PbCdAs2 (P-4m2) (pressure: 2 GPa) was studied in PET-OMAD-S (machine-learned potential), where its cell volume per atom equals 28 Å³ per atom.
Sn2Mn3V3 (Pm) (pressure: 7.5 GPa) was studied in MACE-MPA-0 (machine-learned potential), where its cell volume per atom equals 14 Å³ per atom.
Within DFT (PBE), ordered Ge0.125Si0.875 (P-43m) (-2.25% biaxial strain parallel to (001)) is found to have a cell volume per atom of 20 Å³ per atom.
Within DFT (PBEsol), Ni2Co2RuSi10 (R-3m) (+1% biaxial strain parallel to (0001)) is found to have a cell volume per atom of 13 Å³ per atom.
CdSn3O4 (P3m1) was studied in rev-vdW-DF2, where its cell volume per atom equals 18 Å³ per atom.
Within SevenNet-0 (machine-learned potential), Mg6N2PSb (P4/mmm) (-1.2% uniaxial deformation along [110]) is found to have a cell volume per atom of 16 Å³ per atom.
Within DFT (PBEsol), Ti2LaNaO6 (I-42m) (-1.2% biaxial strain parallel to (100)) is found to have a cell volume per atom of 11 Å³ per atom.
Within DFT (r2SCAN), SnC (I-4m2) is found to have a cell volume per atom of 17 Å³ per atom.
Be2CdN2 (P-3m1) was studied in PET-MAD-S 1.6 (machine-learned potential), where its cell volume per atom equals 9 Å³ per atom.
rock-salt SrO (pressure: 4 GPa) was studied in PET-MAD-S 1.6 (machine-learned potential), where its cell volume per atom equals 17 Å³ per atom. In experiments on SrO (Fm-3m) at ambient pressure, the volume is 14.99 Å³/atom (diffraction).
SrRb3 (Pm-3m) was studied in SCAN, where its cell volume per atom equals 81 Å³ per atom.
Pb4SSe2Te (R3m) (+0.5% biaxial strain in the (0001) plane) was studied in PET-OMat-S (machine-learned potential), where its cell volume per atom equals 31 Å³ per atom.